DFT results

Crystal  Space group  Case  Method  Remark  Result  measured
GeS$_2$Sc$_2$Te$_2$  Imm2, orthorhombic  [010] axis strained uniaxially by +0.75%  r²SCAN+rVV10  -  mean atomic volume 24.9 Å3/atom  -
LaO$_7$Si$_2$Y  C2/c, monoclinic  C2 ordering, 33% unlike pairs  SCAN  doubtful: it includes the strain energy of another functional's geometry  energy relative to the C2 ordering with 100% unlike pairs 22.13 meV atom⁻¹  -
Gd$_3$OZn  R$\bar{3}$m, rhombohedral  -  HSE06 hybrid DFT  -  mean density of states in a window of roughly ±0.4 eV centred on E$_F$ 0.523 states/eV per atom; maximum atom-resolved spin moment 7.099 μB  -
BiCl$_6$V  R$\bar{3}$, rhombohedral  [0001] axis strained uniaxially by -2%  BEEF-vdW  -  magnetic moment per atom 0.25 Bohr magnetons per atom  -
BaBi$_2$O$_7$Sc$_2$  R32, rhombohedral  -  SCAN+rVV10  doubtful: it includes the strain energy of another functional's geometry  enthalpy of formation -2.50 eV atom⁻¹  -
fcc Cr  -  -  r2SCAN meta-GGA  -  ρ 7.492 g/cm^3; mean nearest-neighbor separation 2.535 Å; cell length a 3.586 Å; shortest Cr–X distance (X any atom) 2.535 Å  a = 3.68 Å (diffraction); Cr (Im-3m): density 7.2 g/cm³ (at STP)
Au$_2$LaPt  C2/c, monoclinic  [100] axis strained uniaxially by +1.6%  GGA-PBEsol  -  mean density of states in a window of roughly ±0.2 eV centred on E$_F$ 0.434 states/eV per atom; E(ε) − E(0) 1.274 meV atom⁻¹; axial stress under uniaxial loading (tensile positive) 1.198 GPa  -
Ga2B2N3As  P3m1  -  r²SCAN+rVV10  -  optical reflectivity at a wavelength of 589 nm 74.43 %; refractive index at 589 nm 0.654; imaginary refractive index (589 nm) 2.738; refractive index at 193 nm 1.438; imaginary refractive index (193 nm) 1.704  -
BaSeI  Immm  -  HSE06 hybrid DFT  -  calculated smallest direct gap 3.191 eV  -
O$_8$V$_2$W  P1, triclinic  Cm ordering, 50% unlike pairs  r2SCAN meta-GGA  -  cell length a 3.681 Å; unit-cell edge length b 3.907 Å; c 10.03 Å; ρ 4.844 g/cm^3; mean nearest-neighbor separation 1.723 Å  -
Hg$_2$S$_3$TeZn$_2$  R3m, rhombohedral  -  PET-MAD-S 1.6 (machine-learned potential)  -  mean atomic volume 24.7 Å3/atom  -
Br$_5$Cs$_2$Li$_2$Na  C2/m, monoclinic  -  CAM-B3LYP  -  calculated energy band gap 8.69 eV  -